Calculated properties

Ra2SrCl6 (I4/mmm) by r²SCAN+rVV10 (remark: without LO-TO splitting) => top zone-centre optical mode 207 1/cm
LiCdInO3 (Imm2) by DFT (r2SCAN) (remark: without LO-TO splitting) => top zone-centre optical mode 517 1/cm
Na<sub>3</sub>IrF<sub>6</sub> (R-3, no. 148) by r²SCAN+rVV10 (remark: without LO-TO splitting) => top zone-centre optical mode 563 1/cm
langbeinite-type Rb<sub>2</sub>Mg<sub>2</sub>W<sub>3</sub>O<sub>12</sub> by DFT (r2SCAN) (remark: without LO-TO splitting) => top zone-centre optical mode 998 1/cm
Sr(OH)F (Pmn21) by DFT (r2SCAN) (remark: without LO-TO splitting) => top zone-centre optical mode 3620 1/cm
TlSnF<sub>3</sub> (P4/nmm, no. 129) by r²SCAN+rVV10 (remark: without LO-TO splitting) => top zone-centre optical mode 412 1/cm
Cs<sub>2</sub>PoSeS (Cc, no. 9) by DFT (r2SCAN) (remark: without LO-TO splitting) => top zone-centre optical mode 294 1/cm
NaNbO3 (R3m) by r²SCAN+rVV10 (remark: without LO-TO splitting) => top zone-centre optical mode 639 1/cm
RbAlF<sub>4</sub> (rubidium tetrafluoroaluminate) (P4/mbm, no. 127) by DFT (r2SCAN) (remark: without LO-TO splitting) => top zone-centre optical mode 678 1/cm
LiVO3 (R3c) by DFT (r2SCAN) (remark: without LO-TO splitting) => top zone-centre optical mode 917 1/cm
LiBe<sub>2</sub>(BO<sub>3</sub>)F<sub>2</sub> (R32, no. 155) by r²SCAN+rVV10 (remark: without LO-TO splitting) => top zone-centre optical mode 1314 1/cm
LiLu(CN<sub>2</sub>)<sub>2</sub> (C2/m, no. 12) by DFT (r2SCAN) (remark: without LO-TO splitting) => top zone-centre optical mode 2097 1/cm
KNa2BAs2 (I4/mmm) by r²SCAN+rVV10 (remark: without LO-TO splitting) => top zone-centre optical mode 1037 1/cm
NbIrBa₂O₆ (P4/mmm) by DFT (r2SCAN) (remark: without LO-TO splitting) => top zone-centre optical mode 773 1/cm
TlHgBr3 (Pnma) by r²SCAN+rVV10 (remark: without LO-TO splitting) => top zone-centre optical mode 198 1/cm
Li<sub>2</sub>PbGeS<sub>4</sub> (P4<sub>1</sub>22, no. 91) by DFT (r2SCAN) (remark: without LO-TO splitting) => top zone-centre optical mode 321 1/cm
Tl<sub>2</sub>BaSnTe<sub>4</sub> (I-42m, no. 121) by r²SCAN+rVV10 (remark: without LO-TO splitting) => top zone-centre optical mode 170 1/cm
RbSbS<sub>2</sub> (C2/c, no. 15) by r²SCAN+rVV10 (remark: without LO-TO splitting) => top zone-centre optical mode 337 1/cm
ZnSb<sub>2</sub> (P4<sub>3</sub>2<sub>1</sub>2, no. 96) by r²SCAN+rVV10 (remark: without LO-TO splitting) => top zone-centre optical mode 198 1/cm
demartinite (KSF) by DFT (r2SCAN) (remark: without LO-TO splitting) => top zone-centre optical mode 796 1/cm; vs experiment: K2SiF6 (cubic, Fm-3m): highest zone-centre phonon = 722 cm⁻¹ (powder, infrared and INS)
3R-zirconium(II) chloride by r²SCAN+D4 (remark: without LO-TO splitting) => top zone-centre optical mode 342 1/cm
SrCa2N2 (P-3m1) by DFT (r2SCAN) (remark: without LO-TO splitting) => top zone-centre optical mode 405 1/cm
LuCl<sub>3</sub> (lutetium trichloride) (C2/m, no. 12) by r²SCAN+rVV10 (remark: without LO-TO splitting) => top zone-centre optical mode 273 1/cm
pseudowollastonite-type barium metagermanate by DFT (r2SCAN) (remark: without LO-TO splitting) => top zone-centre optical mode 869 1/cm
CsAlMo2O8 (P-3m1) by hybrid DFT (HSE06) (remark: without LO-TO splitting) => top zone-centre optical mode 1041 1/cm
Dy3CuGeSe7 (P63) by DFT (r2SCAN) (remark: without LO-TO splitting) => top zone-centre optical mode 299 1/cm
cubic perovskite AgMgF3 (Pm-3m) by hybrid DFT (HSE06) (remark: without LO-TO splitting) => top zone-centre optical mode 500 1/cm
orthorhombic perovskite cesium strontium chloride by r²SCAN+rVV10 (remark: without LO-TO splitting) => top zone-centre optical mode 250 1/cm
RbCdSbTe<sub>3</sub> (Cmc2<sub>1</sub>, no. 36) by r²SCAN+rVV10 (remark: without LO-TO splitting) => top zone-centre optical mode 168 1/cm
Li2SO4 (I4/m) by r²SCAN+rVV10 (remark: without LO-TO splitting) => top zone-centre optical mode 1197 1/cm; vs experiment: Li2SO4 (P21/c): highest zone-centre phonon = 1194 cm⁻¹ (Raman)
CaCd<sub>2</sub>As<sub>2</sub> (P-3m1, no. 164) by DFT (r2SCAN) (remark: without LO-TO splitting) => top zone-centre optical mode 188 1/cm
PbBi2Ta2O9 (Fmm2) by DFT (r2SCAN) (remark: without LO-TO splitting) => top zone-centre optical mode 789 1/cm